Calculated properties

Q: What does GGA-PBEsol give for Sc6Lu2InS3 (space group C2/m)?
A: The formation energy from the elements is -1.1 eV per atom.

Task: estimate the rev-vdW-DF2 result for rhombohedral AlBiO3 (space group R3c) (under +2.25% shear between [1-100] and [11-20]).
Answer: computed minimum direct band gap 2.954 eV

Task: estimate the HSE12s result for antiperovskite InCo3N.
Answer: maximum site-projected spin moment 1.325 μB

Task: estimate the HSE result for ZrZn2Ga (space group Fm-3m).
Answer: cell volume per atom 17 Å3/atom

Q: What does DFT-LDA give for In3AlSbAs3 (space group Amm2)?
A: The elastic Debye temperature θD is 249.2 K.

Q: What does rigid-ion Morse (force field) give for cubic tin(IV) oxide (space group Pa-3) (under +2.25% shear between [110] and [001]) (remark: without LO-TO splitting)?
A: The highest Γ-point phonon frequency is 777 cm-1.
Experiment gives unstrained SnO2 (rutile (cassiterite), P42/mnm) a highest zone-centre phonon of 773 cm⁻¹ (Raman).

Q: What does GGA-PBEsol give for Cu2Nb3 (space group I4/mmm)?
A: The product of resistivity and electron mean free path along the c direction is 13.95 10⁻¹⁶ Ω m², the νH is 0.342, the aggregate compressional wave velocity VP is 5.443 km s⁻¹, the transverse wave speed cT in a polycrystalline solid is 2.668 km s⁻¹ and the elastic Debye temperature θD is 359.3 K.

Q: What does PBEsol on HSE06 bands with spin–orbit coupling give for MgSrZn2O4 (space group I-42m)?
A: The electron mobility (directional average, 300 K) is 146.5 cm²/Vs, the basal-plane electron mobility at room temperature is 160.6 cm²/Vs and the electron mobility μe in the c direction at room temperature is 118.3 cm²/Vs.

Task: estimate the GGA-PBEsol result for Cu4Lu4O4SSe3 (space group P4mm) (remark: doubtful).
Answer: relative permittivity εr (electronic contribution, averaged over directions) 8.280, mean κ_lat (T = 300 K) 1.983 W/m-K, in-plane (⊥ c) lattice thermal conductivity at room temperature 2.632 W/m-K, lattice contribution to the c-axis thermal conductivity at room temperature 0.685 W/m-K, average κL at room temperature (isotopically pure) 1.992 W/m-K and directionally averaged long-wavelength refractive index 2.878

Q: What does GGA-PBEsol give for MgHf4InC2 (space group P-6m2)?
A: The formation energy from the elements is -0.6 eV per atom.

Task: estimate the r²SCAN result for Y3Si2N3O4 (space group I-4m2).
Answer: computed minimum direct band gap 2.768 eV

Q: What does r²SCAN give for Nb2PtNi (space group P4/mmm)?
A: The formation energy from the elements is -0.4 eV per atom.

Q: What does GGA-PBEsol give for AlNaPoTe (space group Ima2)?
A: The cell volume per atom is 29 Å3/atom.

Task: estimate the HSE result for Cu2O (red copper oxide) (space group Pn-3m).
Answer: lattice parameter a 4.281 angstrom, theoretical density 6.055 g cm⁻³, avg. NN distance rNN 1.854 angstrom, shortest bond length from Cu to its first coordination sphere 1.854 angstrom and distance from copper to the furthest atom in its first coordination sphere 1.854 angstrom
Experiment gives Cu2O (Pn-3m) a = 4.27 Å (cuprite) and a density of 6.1 g/cm³.

Q: What does HSE give for InTlThF6 (space group P-6) ((0001) plane strained biaxially by +1.5%)?
A: The cell volume per atom is 18 Å3/atom.

Task: estimate the HSE result for PdSi2 (space group Pnnm).
Answer: formation energy from the elements -0.3 eV per atom

Task: estimate the GGA-PBEsol result for HfGa2MgO6 (space group R3) (-1.2% axial strain in the [11-20] direction).
Answer: cell volume per atom 10 Å3/atom

Q: What does PET-OMAD-S (machine-learned potential) give for AgY2Si (space group Fm-3m)?
A: The bulk modulus is 78 GPa.

Q: What does r²SCAN give for CaSr2BaSe4 (space group Cmmm) ((010) plane strained biaxially by +0.75%)?
A: The lattice parameter a is 8.963 angstrom, the lattice parameter b is 12.54 angstrom, the unit-cell edge length c is 4.472 angstrom, the theoretical density is 4.418 g cm⁻³, the avg. NN distance rNN is 3.088 angstrom and the shortest bond length from Sr to its first coordination sphere is 3.138 angstrom.

Q: What does GGA-PBEsol give for Sr2PdAl (space group R3m)?
A: The near-Fermi-level density of states (DOS, window half-width ≈ 0.2 eV) is 0.803 states/eV per atom, the avg. Fermi velocity vF is 4.109 10⁵ m/s, the isotropic shear modulus μ (Hill approximation) is 6.43 GPa, the Young's modulus E in the Hill approximation is 17.74 GPa, the C11 is 45.49 GPa and the C12 is 33.78 GPa.

Task: estimate the r2SCAN+SOC result for Na2GaF5 (space group P4/mmm) (remark: doubtful).
Answer: hole eff. mass (directional harmonic avg.) 3.085 mₑ

Q: What does PET-MAD-S 1.6+D3(BJ) (machine-learned potential) give for Mg2AsH (space group R-3m)?
A: The C44 is 12.85 GPa, the νH is 0.290, the aggregate compressional wave velocity VP is 5.564 km s⁻¹, the transverse wave speed cT in a polycrystalline solid is 3.028 km s⁻¹ and the elastic Debye temperature θD is 361.8 K.

Task: estimate the PET-OMAD-S (machine-learned potential) result for AuAsS (space group Pnma).
Answer: formation energy from the elements 0.1 eV per atom

Q: What does sX-LDA give for SnHfO4 (space group Cmmm) (at 5 GPa)?
A: The computed Eg is 4.5 eV.